With r2SCAN+D3(BJ)-ATM, we obtain for SrCaTi2O6 (I-42m) a lowest Γ-point phonon frequency excluding acoustic modes (imaginary reported as negative) of -84.13 cm^-1, a mean electronic dielectric constant ε∞ of 5.645, a static refractive index n(0) averaged over directions of 2.376 and a birefringence n∥ − n⊥ relative to the optic axis of 0.011.
Calculations on MgGeAs2 (I-42d) with MACE-MPA-0 (machine-learned potential) yield a single-crystal elastic constant C44 of 29.20 GPa, a ν (Hill average) of 0.341, a speed of sound (longitudinal, polycrystalline) of 4.553 km s⁻¹, a polycrystalline shear wave velocity of 2.236 km s⁻¹ and a Debye temperature derived from elastic moduli of 253.5 K.
Calculations on tetragonal PbSn₄Te₅ (lead tin telluride) (I4/mmm) (biaxial ε∥ = +3%, (100) plane) with rSCAN yield an atomic volume of 34.3 Å³ per atom.
Calculations on ZrSiO4 (F-43m) (-1% biaxial strain in the (110) plane) with DFT (LDA) (remark: without LO-TO splitting) yield a maximum zone-center phonon frequency (no LO-TO splitting) of 1071 cm^-1. Experiment gives unstrained ZrSiO4 (zircon, tetragonal, I41/amd) a highest zone-centre phonon of 1008 cm⁻¹ (Raman spectroscopy).